DFT results

Within B3LYP, tetragonal lead titanate is found to have a volume of 14.4 Å³ per atom. Measurements on it find a volume of 12.62 Å³/atom (298 K, diffraction). The (311) face of double perovskite Ba2MgTeO6 was studied in r²SCAN+rVV10, where its surface formation energy equals 1.55 J/m². Within an optimally tuned hybrid with spin-orbit coupling, Sr3GaP3 (No. 64) is found to have a calculated electronic band gap of 1.60 eV. Within r2SCAN, InGa2N3 (No. 186) is found to have a magnetic moment per atom of 0.00 μB per atom. Tb4Rh7Sb6 (No. 229) was studied in r²SCAN+rVV10, where its volume equals 19.5 Å³ per atom. Ca8Mg8ZrO4(AsO4)7F8 (No. 5) was studied in r²SCANh, where its calculated density equals 3.79 g/cc and its signed distance to the hull of all other phases (positive above) equals 53 meV/atom. BaHf3N4 (No. 194) was studied in r2SCAN, where its volume equals 13.4 Å³ per atom. LiAgGa2S4 (No. 7) was studied in HSE06, where its calculated min. direct gap equals 3.28 eV and its calculated band gap in the presence of spin-orbit coupling equals 3.27 eV.